## CdZnSr2O2Se2 in Cm
SevenNet-0 (machine-learned potential) results
volume per atom: 23.1 Å³/atom

## SrGa2O4 (strontium gallate) in Pnma
HSE06 results
minimum optical phonon frequency ω_min at the Γ point (imaginary modes negative): 85.10 cm⁻¹

## SnZn2Ba in R-3m
r2SCAN results
enthalpy of formation: -0.29 eV/atom

## YSc3In2N6 in P3m1, +4.5% biaxial strain in the (10-10) plane
HSE06 results
minimum optical phonon frequency ω_min at the Γ point (imaginary modes negative): 51.67 cm⁻¹

## Zn2GeSiAs4 in I-4
HSE06 results
calculated energy band gap: 1.44 eV

## La3N2S in P-3m1
HSE06 results
minimum optical phonon frequency ω_min at the Γ point (imaginary modes negative): 80.71 cm⁻¹

## AlZnNi3Ca in P2/m
PBEsol results
volume per atom: 14.5 Å³/atom

## SnCuRuTi in I-4m2
PBEsol results
volume per atom: 15.1 Å³/atom

## PdRb2F3Br in Amm2
SevenNet-0 (machine-learned potential) results
enthalpy of formation: -1.92 eV/atom

## Ba2GaO3Br in P4/nmm
r2SCAN results
volume per atom: 19.0 Å³/atom

## Fr2NaScBr2Cl4 in I4/mmm
PBEsol results
volume per atom: 30.5 Å³/atom

## MnTiF6 (manganese(II) hexafluorotitanate) in Fm-3m, uniaxial strain ∥ [111]: +2%, transverse dimensions constant
PBEsol results
maximum site-projected spin moment: 4.332 Bohr magnetons
energy relative to the unstrained structure: 1.884 meV per atom
tension-positive uniaxial stress: 1.937 GPa

## CaCdOSe in P63mc
PBEsol results
volume per atom: 20.5 Å³/atom

## oP10-chromium tetraboride
HSE06 results
volume per atom: 7.2 Å³/atom
experimental value: CrB4 (Immm): volume 7.45 Å³/atom (diffraction)

## Pd2Cu2InSn in I4mm
PBEsol results
electronic density of states near the Fermi level (within about 0.2 eV): 0.386 states/eV per atom

## Zn4Hg3CdSe8 in P3m1
LDA results
enthalpy of formation: -0.45 eV/atom

## TlSb2O4Br in P4/mmm
MACE-MPA-0 (machine-learned potential) results
volume per atom: 16.7 Å³/atom

## AgFeBa2 in R3m
r2SCAN results
enthalpy of formation: 0.19 eV/atom

## δ-Al3Pd2, at p = 1.5 GPa
PBEsol results
volume per atom: 15.6 Å³/atom

## PdBaTe in F-43m
r2SCAN results
calculated lowest direct bandgap: 0.963 eV

## KRb3F8 in Immm
PBEsol results
remark: doubtful: the average over energy may be far from the value at the Fermi level itself, and can even change the other way
electronic density of states near the Fermi level (within about 0.4 eV): 0.866 states/eV per atom

## defect chalcopyrite Al2CdTe4
LDA results
m_e*: 0.30 m_e

## CuZr2H2 in I4/mmm, at the lattice parameters of Zr2PdH2
HISS results
remark: doubtful: it relaxed to a cell whose proportions differ from the given one's by over 8%
calculated energy band gap: 0.00 eV

## Au2Nb3Ta in Amm2
r2SCAN results
enthalpy of formation: -0.15 eV/atom